Computed values

Q: What does r2SCAN give for AlN5Nb4 (C2/m) (-1% equibiaxial strain in (100))?
A: The calculated VBM–CBM gap is 0.00 eV.

Q: What does LDA give for ordered TiS1.5Te0.25Se0.25 (Pm)?
A: The near-Fermi-level density of states (DOS, window half-width ≈ 0.4 eV) is 0.309 states/eV per atom.

Q: What does PBE give for RuCo (C2/m) (+0.75% uniaxial strain along [010])?
A: The net magnetic moment μ is 0.52 μB per atom.

Q: What does LDA give for CsHgSe3Y (Cmcm) (-1% equibiaxial strain in (001))?
A: The volume per atom is 28.7 A^3/atom.
In the lab, unstrained CsHgSe3Y (Cmcm) shows a volume of 30.65 Å³/atom (153 K, diffraction).

Task: estimate the non-SCC DFTB (tight binding) result for O2Si (C2) (-0.75% equibiaxial strain in (001)).
Answer: total energy per atom referenced to zero strain 0.661 meV/atom and mean biaxial stress (tension positive) -0.884 GPa

Q: What does r2SCAN+rVV10 give for BiPbSbSe4 (R3m)?
A: The ΔEf is -0.41 eV/atom.

Q: What does LDA give for Au2FI (Amm2)?
A: The density of states at the Fermi level is 0.533 states/eV per atom and the mean carrier speed at the Fermi energy is 3.053 10⁵ m/s.

Q: What does AM05 give for ordered Ge0.375Si0.625 (Cmm2) (remark: without LO-TO splitting)?
A: The ω_max(Γ) is 481 cm^-1.

Task: estimate the HSE06@PBE result for ordered In0.5Ga0.5P0.5As0.5 (P-4m2) (under biaxial strain of -3.6% in the (110) plane, other dimensions fixed).
Answer: calculated Eg (direct) 1.310 eV

Task: estimate the r2SCAN+rVV10 result for Zr4Hf3N7 (C2/m) (+1% biaxial strain in the (001) plane).
Answer: calculated VBM–CBM gap 0.00 eV

Q: What does PBEsol give for Mo3Nb (Pm-3m)?
A: The near-Fermi-level density of states (DOS, window half-width ≈ 0.2 eV) is 1.527 states/eV per atom and the mean carrier speed at the Fermi energy is 3.751 10⁵ m/s.

Task: estimate the PBE result for FeNi6Os (C2/m) (+3% equibiaxial strain in (001)).
Answer: lattice parameter along the a axis 8.291 Å, unit-cell parameter b 3.660 Å, lattice constant c 6.904 Å, density ρ 10.56 g/cm³, average nearest-neighbor distance ⟨dNN⟩ 2.497 Å and shortest Os–X distance (X in the first shell) 2.504 Å

Q: What does r2SCAN give for BiBrCu2 (P-6m2)?
A: The density of states at the Fermi level is 0.296 states/eV per atom and the mean carrier speed at the Fermi energy is 5.926 10⁵ m/s.

Q: What does r2SCAN give for cubic BaMoO3?
A: The near-Fermi-level density of states (DOS, window half-width ≈ 0.2 eV) is 0.384 states/eV per atom, the polycrystalline shear modulus in the Voigt-Reuss-Hill approximation is 101.1 GPa, the VRH-averaged elastic modulus E is 258.3 GPa, the C11 is 345.7 GPa, the C12 is 118.2 GPa and the C44 is 93.39 GPa.
In the lab, it shows a shear modulus of 94 GPa (cubic perovskite).

Task: estimate the PBE+U result for Eu2Ge2Zn15 (R-3m).
Answer: volume per atom 17.4 A^3/atom

Task: estimate the PBE result for B2 BrTl.
Answer: hole eff. mass (directional harmonic avg.) 0.418 mₑ
Measurements on it find a hole mass of 0.7 m_e (cubic, polaron).

Q: What does rev-vdW-DF2 give for C7GeSn8 (P3m1)?
A: The ΔEf is 0.76 eV/atom.

Q: What does PBE give for C4Co9In3Li2 (P6/mmm)?
A: The largest on-site spin moment is 0.170 μB.

Q: What does PET-MAD-S 1.6 (machine-learned potential) give for wurtzite AsGa?
A: The volume per atom is 22.8 A^3/atom.
In experiments on AsGa (F-43m), the volume is 22.59 Å³/atom (diffraction).

Q: What does rev-vdW-DF2 give for HfSe6SnV (P3m1)?
A: The near-Fermi-level density of states (DOS, window half-width ≈ 0.2 eV) is 0.347 states/eV per atom, the spin polarisation near the Fermi level is 66.06 % and the largest on-site spin moment is 1.316 μB.

Q: What does LDA give for MgCd2HgTe4 (Cm)?
A: The calculated Eg (direct) is 0.437 eV.

Task: estimate the AM05 result for NTi (+0.75% equibiaxial strain in (001)).
Answer: near-Fermi-level density of states (DOS, window half-width ≈ 0.2 eV) 0.408 states/eV per atom, mean carrier speed at the Fermi energy 7.277 10⁵ m/s, total energy per atom referenced to zero strain 2.269 meV/atom and mean biaxial stress (tension positive) 5.142 GPa

Q: What does PBEsol give for Y2InGa3N6 (P31m) (-3% biaxial strain in the (0001) plane, other dimensions held)?
A: The average nearest-neighbor distance ⟨dNN⟩ is 1.974 Å, the shortest Ga–X distance (X in the first shell) is 1.892 Å and the longest Ga–X distance (X = first-shell neighbor) is 2.010 Å.

Q: What does PBE+D3(BJ) give for HfS6SnTa (P3m1) (under an applied pressure of 4 GPa)?
A: The volume per atom is 19.2 A^3/atom.